DFT results

[LDA] stannite ZnCu2GeS4: atomic volume = 18.0 Å^3/atom
[r2SCAN] ScRbGeCl6 in P312, No. 149 (remark: without LO-TO splitting): highest phonon wavenumber at q = 0 (without LO–TO splitting) = 305 cm^-1
[HSE06] HfNi2Cu in I-4m2: theoretical energy gap = 0.00 eV
[r2SCAN] Tl2SCl6 in Fm-3m, No. 225: CBM effective mass = 0.55 m_0
[PET-OMAD-S+D3(BJ) (machine-learned potential)] Sr2SBr2 in R-3m, No. 166: isotropic shear modulus μ (Hill approximation) = 13.20 GPa, VRH Young's modulus = 33.94 GPa, c11 = 55.13 GPa, c12 = 16.66 GPa, c13 = 17.21 GPa, c33 = 32.09 GPa
[PET-MAD-S 1.6 (machine-learned potential)] Ru2WTi3 in P4/mmm, No. 123 (remark: without LO-TO splitting): highest phonon wavenumber at q = 0 (without LO–TO splitting) = 345 cm^-1
[r2SCAN+D3(BJ)-ATM] CuInW2O8 in C2/c: atomic volume = 11.5 Å^3/atom; vs experiment: volume 11.68 Å³/atom (diffraction)
[HSE06] MgHfN2 in R-3m, at 5 GPa: theoretical energy gap = 2.19 eV
[PET-OMat-S (machine-learned potential)] PdScP in P-62m, No. 189: formation enthalpy = -1.21 eV per atom
[PBEsol] InCu in P6_3/mmc, No. 194, -1.5% [1-100] uniaxial strain: DOS within ~0.2 eV of EF = 0.439 states/eV per atom, average electron speed at the Fermi level = 10.07 10⁵ m/s, E_strain = 0.738 meV atom⁻¹, axial stress under uniaxial loading (tensile positive) = -0.706 GPa
[HSE06] CsZnCuSe2 in Cmme: calculated density = 4.897 g/cc, average nearest-neighbor distance ⟨dNN⟩ = 2.611 angstrom, cell parameter a = 6.323 angstrom, unit cell dimension b = 14.31 angstrom, lattice constant c = 6.290 angstrom, mean distance between the zinc site and the 4 closest atoms = 2.510 angstrom
[PBEsol] AuPtNb2 in I4/mmm, No. 139: ρ(300 K) = 13.3 μΩ-cm
[HSE06] Ag2CdSiSeTe3 in Cm: theoretical energy gap = 1.10 eV
[v2-sregTM] GaIrRuV in F-43m, No. 216, under 1.5 GPa: DOS within ~0.2 eV of EF = 0.730 states/eV per atom, average electron speed at the Fermi level = 1.672 10⁵ m/s, spin polarisation in the vicinity of the Fermi level = 94.27 %, maximum local spin moment = 0.953 Bohr magnetons
[PBEsol] Li2KCsS2 in P4mm, No. 99: CBM effective mass = 0.35 m_0
[rVV10] ZrHf2SSe5 in P3m1, No. 156: theoretical energy gap = 0.35 eV
[r2SCAN] CdRb2F2Cl2 in I4/mmm, No. 139, under 3 GPa (remark: without LO-TO splitting): highest phonon wavenumber at q = 0 (without LO–TO splitting) = 377 cm^-1
[r2SCAN] Ru2MoNb3 in P4/mmm, No. 123 (remark: doubtful): DOS within ~0.2 eV of EF = 0.703 states/eV per atom
[PET-MAD-S 1.6 (machine-learned potential)] Bi5ZnBa4 in C2/m, No. 12: formation enthalpy = -0.88 eV per atom
[MS1] Pb3HgS4 in P-43m, No. 215: atomic volume = 33.5 Å^3/atom
[rVV10] Sn3CuO4 in Pmm2, No. 25: lowest ω_opt(Γ) (< 0 if imaginary) = 78.79 cm^-1
[SevenNet-0 (machine-learned potential)] LaK2CsI6 in R3, No. 146: atomic volume = 56.1 Å^3/atom
[PBEsol] RuLa2C in Immm, No. 71: lowest ω_opt(Γ) (< 0 if imaginary) = 45.21 cm^-1
[optB88-vdW] ordered ZrS0.25Se1.75 in P3m1, No. 156 (remark: doubtful: it includes the strain energy of another functional's geometry): formation enthalpy = -1.46 eV per atom
[PET-OMat-S (machine-learned potential)] L12 Pd3Pt, (001) plane strained biaxially by -2%: E_strain = 5.258 meV atom⁻¹, mean biaxial stress (tension positive) = -2.954 GPa
[LDA] Fe2WZr in P4/mmm, No. 123: net magnetic moment μ = 0.47 μB/atom
[SevenNet-0 (machine-learned potential)] NiPtGeSi in Pmm2, No. 25, under 2.5 GPa: atomic volume = 13.8 Å^3/atom
[mBJ] CuNCO in P2_1/m, No. 11 (remark: doubtful): hole effective mass (harmonic mean over directions) = 2.005 m_0
[PBEsol] MgCaS2 in P4/mmm, No. 123: calculated density = 2.653 g/cc, average nearest-neighbor distance ⟨dNN⟩ = 2.719 angstrom, cell parameter a = 3.845 angstrom, lattice constant c = 5.440 angstrom, minimum Mg–neighbor distance d_min = 2.719 angstrom
[r2SCAN] Al3Ni4W2Ge3 in I4/mmm, No. 139: calculated density = 9.536 g/cc, average nearest-neighbor distance ⟨dNN⟩ = 2.549 angstrom, cell parameter a = 3.817 angstrom, lattice constant c = 21.55 angstrom, mean distance between the tungsten site and the 12 closest atoms = 2.786 angstrom
[HSE06] PtPdIr8 in P4/m, No. 83: DOS within ~0.2 eV of EF = 0.824 states/eV per atom
[HSE06+D3(BJ)] GeInSbSe in P3m1, No. 156: theoretical direct gap Eg,dir = 0.440 eV, hole effective mass (harmonic mean over directions) = 0.146 m_0